Calculated properties

Crystal & Space group & System & Method & Volume [Å³ per atom] & measured \\
\hline
fcc La & - & - & revTPSS & 34.6 & volume = 37.13 Å³/atom (diffraction) \\
Mg2ZnO3 & P-3m1 & uniaxial strain ∥ [0001]: +0.8% & PET-OMat-S+D3(BJ) (machine-learned potential) & 9.6 & - \\
ordered In0.75Al0.25P0.5Sb0.5 & R3m & - & DFT-PBEsol & 28.5 & - \\
GeSc2Se2Te2 & I-4m2 & - & DFT (r2SCAN) & 26.6 & - \\